HSE06+D3(BJ) gives monoclinic ordered Zr$_{0.5}$Ti$_{0.5}$Se$_2$ [P2/m] a mean atomic volume of 22.0 Å3/atom. Experiment gives it a volume of 23.13 Å³/atom (diffraction).
MS0 gives cubic AlCu$_2$Ti [Fm$\bar{3}$m] (biaxial ε$_∥$ = -1.6%, (001) plane) a mean atomic volume of 13.1 Å3/atom. In experiments on unstrained AlCu2Ti (Fm-3m), the volume is 13.66 Å³/atom (diffraction).
HSE06 predicts that Sr2Ru2NiIrAs4 [C222] has a mean atomic volume of 19.4 Å3/atom.
PBEsol gives orthorhombic AuCaSi [Pmma] a mean atomic volume of 21.5 Å3/atom.
optB88-vdW predicts that orthorhombic Ti$_2$PbO$_5$ [Pmmn] has a mean atomic volume of 13.5 Å3/atom.
r2SCAN gives tetragonal SnBa$_2$ [I4/mmm] (remark: doubtful: it relaxed to a cell whose proportions differ from the given one's by over 8%) a mean atomic volume of 48.7 Å3/atom.
PET-OMAD-S (machine-learned potential) predicts that orthorhombic ordered Cd$_{0.25}$Hg$_{0.75}$S$_{0.25}$Te$_{0.75}$ [Amm2] has a mean atomic volume of 32.0 Å3/atom.
TPSS gives Ag2B2Te3Se [C2] a mean atomic volume of 22.8 Å3/atom.
r²SCAN+D4 predicts that LiH [R3m] (-1.5% biaxial strain in the (0001) plane) has a mean atomic volume of 7.8 Å3/atom. In experiments on unstrained LiH (Fm-3m), the volume is 8.45 Å³/atom (diffraction).
HSE06 predicts that orthorhombic ordered NiMo$_{0.5}$W$_{0.5}$Ge$_2$Si$_2$ [C222] has a mean atomic volume of 13.9 Å3/atom.
PBEsol gives NaMgSbO4 [I-4] (at 20 GPa) a mean atomic volume of 11.1 Å3/atom.
PET-OMAD-S (machine-learned potential) gives trigonal Cd$_2$CaSb$_2$ [P$\bar{3}$m1] (at a pressure of 6 GPa) a mean atomic volume of 25.0 Å3/atom. In the lab, Cd2CaSb2 (P-3m1) at ambient pressure shows a volume of 28.44 Å³/atom (diffraction).
r²SCAN+SOC predicts that orthorhombic Ti$_2$Hf$_2$CN$_2$ [Imm2] has a mean atomic volume of 12.4 Å3/atom.
vdW-DF3-opt1 predicts that hexagonal YFI$_2$ [P6$_3$/mmc] has a mean atomic volume of 27.4 Å3/atom.
r2SCAN gives hexagonal GaSc$_3$N [P6$_3$/mmc] a mean atomic volume of 17.2 Å3/atom.
HSE12 gives cubic WSe$_3$ [Pm$\bar{3}$m] a mean atomic volume of 29.0 Å3/atom.
PET-OMat-S+D3(BJ) (machine-learned potential) gives orthorhombic ordered Sr$_{0.75}$Ca$_{0.25}$Se [Cmmm] a mean atomic volume of 28.9 Å3/atom.
HSE06 predicts that trigonal Zn$_4$Cd$_2$S$_3$Se$_3$ [P3m1] (biaxial ε$_∥$ = -0.5%, (10$\bar{1}$0) plane) has a mean atomic volume of 23.2 Å3/atom.
PET-OMat-S (machine-learned potential) predicts that cubic PtZrBa$_2$O$_6$ [Fm$\bar{3}$m] has a mean atomic volume of 14.2 Å3/atom.
PBEsol predicts that SrTi2Pt2 [I4/mmm] has a mean atomic volume of 20.4 Å3/atom.
r2SCAN predicts that rhombohedral ordered InP$_{0.5}$Sb$_{0.5}$ [R3m] has a mean atomic volume of 30.3 Å3/atom.
HSE06 predicts that cubic AlCo$_2$Si [Fm$\bar{3}$m] (biaxial ε$_∥$ = +0.8%, (110) plane) has a mean atomic volume of 10.9 Å3/atom.
rev-vdW-DF2 gives tetragonal SnMoHf [I4/mmm] a mean atomic volume of 21.2 Å3/atom.
r²SCAN+SOC predicts that trigonal GaIn$_2$NAs$_2$ [P3m1] has a mean atomic volume of 21.9 Å3/atom.